| crystal | symmetry | system | functional | remark | result | measured |
|---|---|---|---|---|---|---|
| Nb-W compound NbW | Cmmm | (0 1 0) slab, 11.2 Å thick film | DFT-LDA | - | mean density of states in a window of roughly ±0.2 eV centred on E_F 0.808 states/eV per atom | - |
| bcc Fe | Im-3m | (111) surface, 4.0 Å film | DFT (PBEsol) | - | net spin moment 2.61 μ_B/atom | - |
| Sn2SSe | P21/m | - | DFT-LDA | - | formation energy -0.45 eV atom⁻¹ | - |
| Hf2SnSiO8 | I-4m2 | Zr replacing Hf (4-fold site), on 1 of 4 sublattice sites | DFT (r2SCAN) | - | unit cell dimension a 6.696 Å; c lattice constant 6.381 Å; average distance from the dopant site to its 4 nearest neighbors 2.064 Å; ΔV_atom/V_atom 0.594 % | - |
| BiSeI | Pnma | - | MACE-MPA-0 (machine-learned potential) | - | volume per atom 38.3 Å³/atom | volume 32.34 Å³/atom (293 K, diffraction) |
| NbP | I41md | (110) surface, 5.9 Å film | LAK | - | EA 3.78 eV | - |
| Cd2SSe (10-10) surface | P6_3mc | 11.0 Å thick film | HSE06@PBE | - | calculated lowest direct bandgap 1.650 eV | - |
| alpha-quartz SiO2 (0001) surface | P3_121 | 5.5 Å thick film | DFT (PBE) | - | mean nearest-neighbor separation 1.591 Å; z_max − z_min of the slab's atomic positions 4.704 Å; minimum nearest-neighbour distance 1.533 Å | - |
| gamma-AlH3 (0 1 0) surface | - | 7.4 Å thick film | DFT (PBE) | - | surface energy 0.26 J m⁻² | - |
| Ti2GaAs3 | P-6m2 | Ge substituting for As (next to 3 Ga and 3 Ti), 1 in 12 | DFT (r2SCAN) | - | mean density of states in a window of roughly ±0.4 eV centred on E_F 0.536 states/eV per atom | - |
| Ni-Cu-Al compound NiCuAl2 | P4/mmm | (1 1 0) slab, 8.3 Å thick film | DFT (PBE) | - | mean density of states in a window of roughly ±0.2 eV centred on E_F 0.378 states/eV per atom | - |
| NbMoSe2Te2 | P-6m2 | vanadium replacing Nb, 11.1% V substitution | PBE+D3(BJ) | doubtful | mean density of states in a window of roughly ±0.4 eV centred on E_F 0.452 states/eV per atom; spin polarisation in the vicinity of the Fermi level -4.21 % | - |
| KCaCO3F | P-6m2 | (11-20) surface, 12.7 Å film | DFT (PBEsol) | - | EA 1.69 eV | - |
| Ni-Fe compound NiFe | P-6m2 | (11-20) slab, 8.6 Å thick film | DFT (PBEsol) | doubtful | mean density of states in a window of roughly ±0.2 eV centred on E_F 0.949 states/eV per atom; spin polarisation in the vicinity of the Fermi level -69.62 % | - |
| tantalum niobium nitride TaNbN2 | Pc | - | DFT (PBE) | - | isotropic aggregate V_P 7.519 km s⁻¹; shear sound speed (polycrystalline) 4.598 km s⁻¹; Θ_D (elastic) 680.9 K | - |
| InGa2PAs2 (1 0 0) surface | I-4m2 | 6.1 Å thick film | DFT (PBEsol) | - | EA 4.86 eV | - |